Crystal	Space group	System	Theory	Volume [A^3/atom]	measured
Ag2Tl2SeS	#11	2/2 SL	DFT-PBEsol	23.4	-
Cr4TiHf	#216	1/1 SL	DFT-r2SCAN	13.9	-
CdPd3	#194	-	DFT-r2SCAN	15.9	-
L12 Pt3Ti	#221	-	DFT-PBEsol	14.8	volume = 14.80 Å³/atom (diffraction)